Simulation summary

compound  symmetry  system  functional  remark  result  experimental value
WMoSe2Te2  P-6m2  -  PBE+D3(BJ)  -  elastic constant C13 15.04 GPa; elastic constant C33 70.90 GPa; elastic constant C44 27.44 GPa  -
SnSiGe2  R3m  -  GFN1-xTB (tight binding)  -  energy relative to the P3m1 order with 17% unlike pairs -25.15 meV/atom  -
HfRuSi  F-43m  external pressure of 16 GPa  DFT (PBE)  -  lattice constant a 5.865 Å; density 10.13 g/cm³; mean distance to the nearest neighbour 2.540 Å; mean distance from the Ru site to its 8 nearest neighbours 2.540 Å  -
CaMg2Sb2  P-3m1  (10-10) plane strained biaxially by +2.4%  DFT (PBEsol)  -  energy relative to the unstrained cell 7.762 meV/atom; mean in-plane stress, positive in tension 1.804 GPa  -
SnGeS2Se2  Pm  under uniaxial strain of +2.4% in the [001] direction  PBE+D3(BJ)  without LO-TO splitting  highest zone-center phonon frequency 321 cm-1  -
Ru4GeP  P4mm  -  PET-OMat-S (machine-learned potential)  without LO-TO splitting  highest zone-center phonon frequency 423 cm-1  -
InGaAl2Sb4  P1  ordered, space group Cm, 54% unlike pairs  DFT (PBEsol)  -  energy relative to the Cm order with 46% unlike pairs 1.702 meV/atom  -
La3Si2  P4/mbm  -1% biaxial strain in the (110) plane  DFT (PBE)  -  volume 27.7 Å³/atom  -
tausonite (STO)  -  under uniaxial strain of -1.2% in the [111] direction  DFT-LDA  -  volume 11.4 Å³/atom  unstrained SrTiO3 (Pm-3m): volume 11.91 Å³/atom (diffraction)
L12 Fe3Pd  Pm-3m  3 GPa, relaxed from P4/mmm  DFT (PBE)  -  net magnetic moment 2.10 μB/atom  -
CSi3  Pmn21  -  DFT-LDA  doubtful  density of states within about 0.2 eV of the Fermi level 0.123 states/eV per atom  -
Mg2Cd3SeTe4  Cm  under uniaxial strain of +1.5% in the [010] direction  DFT (PBE)  -  volume 34.1 Å³/atom  -
Heusler MnCo2Si  Fm-3m  -  r2SCAN meta-GGA  -  net magnetic moment 1.25 μB/atom  saturation moment per atom 1.225 μB
gallium(III) arsenide (GaAs)  -  -  revPBE  -  volume 24.5 Å³/atom  volume 22.59 Å³/atom (diffraction)
In3AlSb4  Pmm2  (100) plane strained biaxially by -0.75%  DFT (PBEsol)  -  energy relative to the unstrained cell 1.352 meV/atom; mean in-plane stress, positive in tension -0.682 GPa  -
MnFePtNi5  P4/mmm  -  DFT (PBE)  -  net magnetic moment 1.22 μB/atom  -
InAlPSb  R3m  (0001) plane strained biaxially by +1%  r2SCAN meta-GGA  -  lowest optical phonon at the zone centre (negative if imaginary) 55.28 cm⁻¹  -
wurtzite aluminum antimonide  -  +2.4% equibiaxial strain in (11-20), other strain components zero  DFT (PBE)  -  mean distance to the nearest neighbour 2.729 Å; shortest distance from Al to its first shell of neighbours 2.729 Å; longest distance from Al to its first shell of neighbours 2.762 Å  -
manganese nickel nitride (Mn3NiN)  P4/mmm  -  DFT (PBE)  doubtful: it includes the strain energy of another functional's geometry  formation energy -0.06 eV/atom  -
Sn3Si3C4Ge2  P3m1  -  PET-MAD-S 1.6 (machine-learned potential)  -  lowest optical phonon at the zone centre (negative if imaginary) 31.36 cm⁻¹  -
Ba2ZrSnO6  P4/mmm  -  DFT (PBEsol)  -  formation energy -2.86 eV/atom  -
WMoS4  -  2D sheet, uniaxially strained in-plane by +1.5%, normal to a shortest lattice vector, remaining dimensions unchanged  DFT (PBE)  -  energy relative to the unstrained cell 2.825 meV/atom; uniaxial stress, positive in tension 1.994 N/m  -
CuAgI2  P-4m2  -  MS2  -  volume 30.5 Å³/atom  -
α-quartz germania  P3121  -  DFT-LDA  -  lattice constant a 4.889 Å; lattice constant c 5.626 Å; density 4.476 g/cm³; mean distance to the nearest neighbour 1.741 Å  a = 4.99, c = 5.65 Å (α, quartz type (C8)), density 4.28 g/cm³ (hexagonal quartz-like)
GaSe  Fm-3m  -  r2SCAN meta-GGA  -  density of states within about 0.2 eV of the Fermi level 0.406 states/eV per atom  -
TaNbS5  Pm  -  DFT (PBEsol)  -  density of states within about 0.2 eV of the Fermi level 0.585 states/eV per atom  -
Sn3Si3N8  Pm  -  DFT-LDA  -  mean electron effective mass 0.32 m_e  -
TiHfSiGe  Pmmm  in the TiNbSiGe lattice  rev-vdW-DF2  -  density of states within about 0.2 eV of the Fermi level 0.527 states/eV per atom  -
Sn2SiGeO8  Pmmm  -0.5% uniaxial strain along [100]  r2SCAN meta-GGA  -  longest distance from Sn to its first shell of neighbours 2.050 Å; mean transverse strain 0.178 %  -
Ga8Se7S  P3m1  (0001) plane strained biaxially by +1%  PBE+D3(BJ)  -  lattice constant a 3.789 Å; lattice constant c 31.36 Å; density 4.867 g/cm³; mean distance to the nearest neighbour 2.455 Å; shortest distance from Ga to its first shell of neighbours 2.402 Å; longest distance from Ga to its first shell of neighbours 2.482 Å  -
BiTiO3  P4mm  -  rev-vdW-DF2  -  density of states within about 0.2 eV of the Fermi level 0.469 states/eV per atom; spin polarisation near the Fermi level 31.27 %; largest spin moment on one atom 0.392 μB  -
Pb3Cd3S2Se4  P4mm  -  DFT (PBE)  -  formation energy -0.48 eV/atom  -